Computed values

With DFT (PBE), we obtain for CsCl-type CsI (Pm-3m) a G_VRH of 8.08 GPa, an aggregate Young's modulus Y (VRH) of 20.51 GPa, a c11 of 27.67 GPa, a c12 of 8.41 GPa and a c44 of 7.18 GPa. As measured, it has a shear modulus of 7.1 GPa (cubic, 293 K, polycrystal average from single-crystal data), a Young's modulus of 18 GPa (cubic, polycrystal, 293 K), a C11 of 24.62 GPa (CsCl type, single crystal, 286 K), a C12 of 6.59 GPa (CsCl type, single crystal, 286 K) and a C44 of 6.29 GPa (CsCl type, single crystal, 298 K). Calculations on In3GaSb4 (Cm) with DFT (PBE) (remark: doubtful) yield a G_VRH of 19.79 GPa, an aggregate Young's modulus Y (VRH) of 50.59 GPa, a Poisson's ratio (Voigt–Reuss–Hill average) of 0.278, an empirically predicted hardness HV of 2.989 GPa, a speed of sound (longitudinal, polycrystalline) of 3.462 km s⁻¹ and a polycrystalline transverse sound velocity of 1.920 km s⁻¹. Calculations on ScGaN2 (P3m1) (at 5 GPa) with PET-OMat-S (machine-learned potential) yield a G_VRH of 56.98 GPa, an aggregate Young's modulus Y (VRH) of 153.2 GPa, a c11 of 256.6 GPa, a c12 of 124.0 GPa, a c13 of 128.8 GPa and a c33 of 203.5 GPa. Calculations on fluorite-type SrCl2 with MACE-MPA-0 (machine-learned potential) yield a G_VRH of 13.51 GPa, an aggregate Young's modulus Y (VRH) of 36.15 GPa, a c11 of 71.71 GPa, a c12 of 19.82 GPa, a c44 of 8.46 GPa and a Poisson's ratio (Voigt–Reuss–Hill average) of 0.338. In the lab, it shows a shear modulus of 14.69 GPa (fluorite, 300 K, Hill average from single-crystal constants, resonance), a C11 of 70.2 GPa, a C12 of 16.4 GPa (195 K, ultrasonic pulse echo), a C44 of 9.45 GPa (fluorite, single crystal, 300 K, ultrasonic) and a Poisson's ratio of 0.327 (fluorite, 298 K, Hill average of single-crystal constants, Brillouin scattering elastic constants). Calculations on InBNP (P3m1) (on the lattice of GaBNP) with DFT (PBE) yield a G_VRH of 47.71 GPa, an aggregate Young's modulus Y (VRH) of 134.2 GPa, a c11 of 352.4 GPa, a c12 of 151.2 GPa and a c13 of 149.0 GPa. With MACE-MPA-0 (machine-learned potential), we obtain for Y2Sc3N5 (C2/m) a G_VRH of 144.7 GPa and an aggregate Young's modulus Y (VRH) of 346.1 GPa. With DFT (PBEsol), we obtain for alpha-AgGaO2 (R-3m) a G_VRH of 48.93 GPa, an aggregate Young's modulus Y (VRH) of 132.9 GPa, a c11 of 244.1 GPa, a c12 of 89.82 GPa and a c13 of 84.01 GPa. Calculations on Fe9Pt2Co (P4/mmm) with EAM (force field) yield a G_VRH of 87.70 GPa, an aggregate Young's modulus Y (VRH) of 232.2 GPa, a c11 of 375.1 GPa, a c12 of 108.1 GPa, a c13 of 185.7 GPa and a c33 of 269.7 GPa. With DFT (PBE), we obtain for Ag2Se (Cmcm) (started as Cmcm) (remark: doubtful: it relaxed to a cell whose proportions differ from the given one's by over 8%) a G_VRH of 7.41 GPa, an aggregate Young's modulus Y (VRH) of 20.07 GPa, a Poisson's ratio (Voigt–Reuss–Hill average) of 0.355, a speed of sound (longitudinal, polycrystalline) of 2.240 km s⁻¹, a polycrystalline transverse sound velocity of 1.062 km s⁻¹ and a Debye characteristic temperature from elastic data of 121.9 K. Measurements on Ag2Se (P212121) find a Debye temperature of 141 K (298 K). Calculations on YAl3N4 (Pm-3m) with PET-OMAD-S (machine-learned potential) yield a G_VRH of 159.3 GPa, an aggregate Young's modulus Y (VRH) of 381.5 GPa, a c11 of 377.2 GPa, a c12 of 126.5 GPa and a c44 of 187.0 GPa. Calculations on CoRu (P4/mmm) with PET-OMat-S (machine-learned potential) yield a G_VRH of 135.4 GPa, an aggregate Young's modulus Y (VRH) of 339.3 GPa, a c11 of 410.7 GPa, a c12 of 85.28 GPa, a c13 of 181.1 GPa and a c33 of 348.4 GPa. With MACE-MPA-0 (machine-learned potential), we obtain for AlGaMgSe4 (R3m) a G_VRH of 15.94 GPa, an aggregate Young's modulus Y (VRH) of 42.05 GPa, a c11 of 68.22 GPa, a c12 of 31.27 GPa, a c13 of 19.41 GPa and a c33 of 72.15 GPa. Calculations on PtTe2 (Pa-3) with r2SCAN meta-GGA (remark: doubtful) yield a G_VRH of 33.24 GPa, an aggregate Young's modulus Y (VRH) of 89.61 GPa, a c11 of 141.6 GPa, a c12 of 76.57 GPa, a c44 of 33.73 GPa and a Poisson's ratio (Voigt–Reuss–Hill average) of 0.348. Calculations on HgCdSTe (P-4m2) with DFT (PBE) yield a G_VRH of 13.31 GPa, an aggregate Young's modulus Y (VRH) of 36.08 GPa, a c11 of 66.40 GPa, a c12 of 23.34 GPa, a c13 of 35.68 GPa and a c33 of 52.05 GPa. Calculations on HfMoO4F2 (Pmmm) with PET-OMAD-S (machine-learned potential) yield a G_VRH of 72.31 GPa and an aggregate Young's modulus Y (VRH) of 186.9 GPa. Calculations on S (P3121) with DFT (PBEsol) yield a G_VRH of 6.80 GPa, an aggregate Young's modulus Y (VRH) of 17.09 GPa, a c11 of 6.93 GPa, a c12 of 2.58 GPa and a c13 of 7.04 GPa. Experimentally, S (Fddd) has a Young's modulus of 19.5 GPa. Experimentally, S (orthorhombic, Fddd) has a shear modulus of 5.3 GPa (single crystal, 298 K, isotropic aggregate value). With PET-MAD-S 1.6 (machine-learned potential), we obtain for GaInAsSb (P3m1) a G_VRH of 28.44 GPa, an aggregate Young's modulus Y (VRH) of 72.17 GPa, a c11 of 93.03 GPa, a c12 of 36.77 GPa, a c13 of 24.14 GPa and a c33 of 112.7 GPa. With DFT-LDA, we obtain for TlInSe2 (I4/mcm) a G_VRH of 17.22 GPa, an aggregate Young's modulus Y (VRH) of 44.61 GPa, a c11 of 55.03 GPa, a c12 of 22.08 GPa and a c13 of 22.92 GPa. Measurements on TlInSe2 (I4/mcm) find a C11 of 42.11 GPa (single crystal, ultrasonic pulse-echo overlap), a C12 of 12.59 GPa (single crystal, ultrasonic pulse-echo overlap) and a C13 of 8.93 GPa (single crystal, ultrasonic pulse-echo overlap). With DFT (PBEsol), we obtain for AlCo (Pm-3m) (on the lattice of TiCo) (remark: doubtful) a G_VRH of 82.01 GPa, an aggregate Young's modulus Y (VRH) of 197.7 GPa, a c11 of 190.1 GPa, a Poisson's ratio (Voigt–Reuss–Hill average) of 0.205, a speed of sound (longitudinal, polycrystalline) of 6.267 km s⁻¹ and a polycrystalline transverse sound velocity of 3.816 km s⁻¹. In experiments on unstrained AlCo (Pm-3m), the Young's modulus is 300 GPa. With EAM (force field), we obtain for Mg2AuCu3 (R-3m) a G_VRH of 32.53 GPa, an aggregate Young's modulus Y (VRH) of 88.20 GPa, a c11 of 135.9 GPa, a c12 of 75.01 GPa, a c13 of 83.23 GPa and a c33 of 172.4 GPa. Calculations on Cd2AsCl (P3m1) with DFT (PBE) (remark: doubtful) yield a G_VRH of 3.79 GPa, an aggregate Young's modulus Y (VRH) of 10.82 GPa, a c11 of 46.51 GPa, a c12 of 43.35 GPa, a c13 of 12.48 GPa and a c33 of 24.97 GPa. Calculations on CuAu-ordered CuInTe2 with DFT (PBE) yield a G_VRH of 18.98 GPa, an aggregate Young's modulus Y (VRH) of 49.60 GPa and a total energy with respect to the P3m1 structure of -51.50 meV/atom. In experiments on CuInTe2 (chalcopyrite, I-42d), the Young's modulus is 64 GPa (ultrasound). Calculations on MnCoPd (P3m1) with MACE-MPA-0 (machine-learned potential) yield a G_VRH of 49.72 GPa, an aggregate Young's modulus Y (VRH) of 131.8 GPa, a c11 of 204.0 GPa, a c12 of 95.29 GPa, a c13 of 64.71 GPa and a c33 of 280.6 GPa. With DFT (PBEsol), we obtain for In3GaP3Sb (Pmm2) (remark: doubtful) a G_VRH of 30.91 GPa, an aggregate Young's modulus Y (VRH) of 79.30 GPa, a Poisson's ratio (Voigt–Reuss–Hill average) of 0.283, an empirically predicted hardness HV of 4.667 GPa, a speed of sound (longitudinal, polycrystalline) of 4.504 km s⁻¹ and a polycrystalline transverse sound velocity of 2.478 km s⁻¹.